ScInAl₂O₆ (space group R3) / DFT (PBE) / longitudinal speed of sound in a polycrystal 7.757 km/s / transverse speed of sound in a polycrystal 4.367 km/s / elastic Debye temperature 664.9 K
Ge₃CSi₁₆ (space group P1) / SevenNet-l3i5 (machine-learned potential) / longitudinal speed of sound in a polycrystal 7.098 km/s / transverse speed of sound in a polycrystal 3.912 km/s / elastic Debye temperature 479.7 K
zinc blende cadmium sulfide (space group F4̄3m) / DFT (PBE) / longitudinal speed of sound in a polycrystal 4.097 km/s / transverse speed of sound in a polycrystal 1.945 km/s / elastic Debye temperature 219.6 K; vs expt.: CdS (P63mc): transverse speed of sound 1.79 km/s, Debye temperature 210 K (300 K); CdS (wurtzite, P63mc): longitudinal speed of sound 4.24 km/s
InGa₂AlSb₂As₂ (space group Cm) / SevenNet-l3i5 (machine-learned potential) / longitudinal speed of sound in a polycrystal 3.912 km/s / transverse speed of sound in a polycrystal 2.074 km/s / elastic Debye temperature 226.7 K
Al₂InGaAs₂Sb₂ (space group Pmm2) / PET-MAD-S 1.6 (machine-learned potential) / longitudinal speed of sound in a polycrystal 4.441 km/s / transverse speed of sound in a polycrystal 2.481 km/s / elastic Debye temperature 273.1 K
Ru₄Al₃Ge (space group Im3̄m) / DFT (PBE) / longitudinal speed of sound in a polycrystal 6.437 km/s / transverse speed of sound in a polycrystal 3.536 km/s / elastic Debye temperature 492.3 K
InGa3P2Sb2 (space group Fmm2) / PET-MAD-S 1.6 (machine-learned potential) / longitudinal speed of sound in a polycrystal 4.480 km/s / transverse speed of sound in a polycrystal 2.560 km/s / elastic Debye temperature 287.1 K
Al₆AsP₂Sb₃ (space group Pmm2) / DFT (PBEsol) / longitudinal speed of sound in a polycrystal 5.504 km/s / transverse speed of sound in a polycrystal 3.080 km/s / elastic Debye temperature 349.2 K
ordered Sn₀.₂₅Ge₀.₇₅F₂ (space group C2) / DFT (PBE) / longitudinal speed of sound in a polycrystal 2.031 km/s / transverse speed of sound in a polycrystal 1.251 km/s / elastic Debye temperature 154.2 K
B₂TaNbO₈ (space group I4̄m2) / DFT (PBE) / longitudinal speed of sound in a polycrystal 8.474 km/s / transverse speed of sound in a polycrystal 4.840 km/s / elastic Debye temperature 767.8 K
niobium / PET-OMAD-S (machine-learned potential) / longitudinal speed of sound in a polycrystal 4.486 km/s / transverse speed of sound in a polycrystal 1.589 km/s / elastic Debye temperature 206.8 K; vs expt.: longitudinal speed of sound 5068 m/s (293 K), transverse speed of sound 2.1 km/s (polycrystal, 293 K), Debye temperature 277 K (low-temperature limit)
CsRb3Br2I2 (space group I4mm) / DFT (PBEsol) / longitudinal speed of sound in a polycrystal 2.433 km/s / transverse speed of sound in a polycrystal 1.360 km/s / elastic Debye temperature 133.2 K
tiemannite (mercury selenide) / PET-OMAD-S (machine-learned potential) / longitudinal speed of sound in a polycrystal 2.910 km/s / transverse speed of sound in a polycrystal 1.321 km/s / elastic Debye temperature 144.6 K; vs expt.: Debye temperature 151 K (zincblende, from elastic constants, low-temperature limit)
ordered In₀.₇₅Ga₀.₂₅Sb (space group P4̄3m) / PET-OMAD-S (machine-learned potential) / longitudinal speed of sound in a polycrystal 3.532 km/s / transverse speed of sound in a polycrystal 1.939 km/s / elastic Debye temperature 200.6 K
SnSiGe₂O₈ (space group Imm2) / DFT (PBEsol) / longitudinal speed of sound in a polycrystal 8.108 km/s / transverse speed of sound in a polycrystal 4.532 km/s / elastic Debye temperature 703.9 K
zinc blende aluminum nitride / SevenNet-l3i5 (machine-learned potential) / longitudinal speed of sound in a polycrystal 10.55 km/s / transverse speed of sound in a polycrystal 5.934 km/s / elastic Debye temperature 893.1 K; vs expt.: AlN (P63mc): longitudinal speed of sound 11350 m/s, transverse speed of sound 6360 m/s, Debye temperature 1150 K (298 K)
Ba₂ZnTeO₆ (space group Fm3̄m) / DFT (PBE) (remark: doubtful) / longitudinal speed of sound in a polycrystal 5.175 km/s / transverse speed of sound in a polycrystal 2.743 km/s / elastic Debye temperature 373.9 K
aluminum antimonide / PBE+D3(BJ) / longitudinal speed of sound in a polycrystal 4.701 km/s / transverse speed of sound in a polycrystal 2.629 km/s / elastic Debye temperature 283.1 K; vs expt.: longitudinal speed of sound 4.85 km/s (298 K), transverse speed of sound 2.84 km/s, Debye temperature 292 K (referred to 0 K)
rock salt indium nitride (space group Fm3̄m) / MS2 / longitudinal speed of sound in a polycrystal 5.917 km/s / transverse speed of sound in a polycrystal 3.393 km/s / elastic Debye temperature 482.4 K; vs expt.: InN (P63mc): Debye temperature 660 K (calorimetric, fit over narrow temperature range, heat capacity Debye fit)
Ga₃BP₄ (space group P4̄3m) / PET-MAD-S 1.6 (machine-learned potential) / longitudinal speed of sound in a polycrystal 6.753 km/s / transverse speed of sound in a polycrystal 4.055 km/s / elastic Debye temperature 511.7 K
Hf2SnGeO8 (space group Immm) / DFT (PBE) / longitudinal speed of sound in a polycrystal 6.457 km/s / transverse speed of sound in a polycrystal 3.539 km/s / elastic Debye temperature 513.7 K
AlGa5As6 (space group Cm) / DFT (PBE) / longitudinal speed of sound in a polycrystal 4.945 km/s / transverse speed of sound in a polycrystal 2.887 km/s / elastic Debye temperature 330.9 K
Ga₆As₃PN₂ (space group P1) / PET-OMat-S (machine-learned potential) / longitudinal speed of sound in a polycrystal 5.434 km/s / transverse speed of sound in a polycrystal 3.166 km/s / elastic Debye temperature 395.8 K
Al₂InB₃Sb₃As₃ (space group Cm) / PET-OMat-S (machine-learned potential) / longitudinal speed of sound in a polycrystal 4.517 km/s / transverse speed of sound in a polycrystal 2.502 km/s / elastic Debye temperature 296.0 K
Ga4Al2P3SbAs2 (space group Cm) / MACE-MPA-0 (machine-learned potential) / longitudinal speed of sound in a polycrystal 5.417 km/s / transverse speed of sound in a polycrystal 2.938 km/s / elastic Debye temperature 342.4 K
ordered In₀.₂₅Ga₀.₇₅Sb (space group P4̄3m) / DFT (PBE) / longitudinal speed of sound in a polycrystal 3.739 km/s / transverse speed of sound in a polycrystal 2.130 km/s / elastic Debye temperature 222.9 K
In3AlGaP5 (space group Cm) / GFN1-xTB (tight binding) / longitudinal speed of sound in a polycrystal 5.228 km/s / transverse speed of sound in a polycrystal 2.760 km/s / elastic Debye temperature 317.4 K
Sn₃SiGe₂ (space group Imm2) / GFN1-xTB (tight binding) / longitudinal speed of sound in a polycrystal 4.212 km/s / transverse speed of sound in a polycrystal 1.977 km/s / elastic Debye temperature 217.8 K
CsCl-type CsBr (space group Pm-3m) / DFT (PBEsol) / longitudinal speed of sound in a polycrystal 2.478 km/s / transverse speed of sound in a polycrystal 1.432 km/s / elastic Debye temperature 140.7 K; vs expt.: longitudinal speed of sound 2.478 km/s (CsCl type, single crystal, 298 K, Hill average of single-crystal constants, ultrasonic pulse), transverse speed of sound 1.413 km/s (CsCl type, single crystal, 286 K, Hill average of single-crystal constants, ultrasonic pulse), Debye temperature 148.8 K (from elastic constants, elastic constants at 4.2 K)
Li₄Zn₄As₃P (space group P4̄3m) / DFT (r2SCAN) / longitudinal speed of sound in a polycrystal 5.347 km/s / transverse speed of sound in a polycrystal 3.306 km/s / elastic Debye temperature 424.5 K
KTlTiF₆ (space group P3m1) / DFT (PBE) / longitudinal speed of sound in a polycrystal 2.798 km/s / transverse speed of sound in a polycrystal 1.289 km/s / elastic Debye temperature 169.6 K
InBAsP (space group I2₁2₁2₁) / MACE-MPA-0 (machine-learned potential) / longitudinal speed of sound in a polycrystal 4.449 km/s / transverse speed of sound in a polycrystal 2.147 km/s / elastic Debye temperature 267.2 K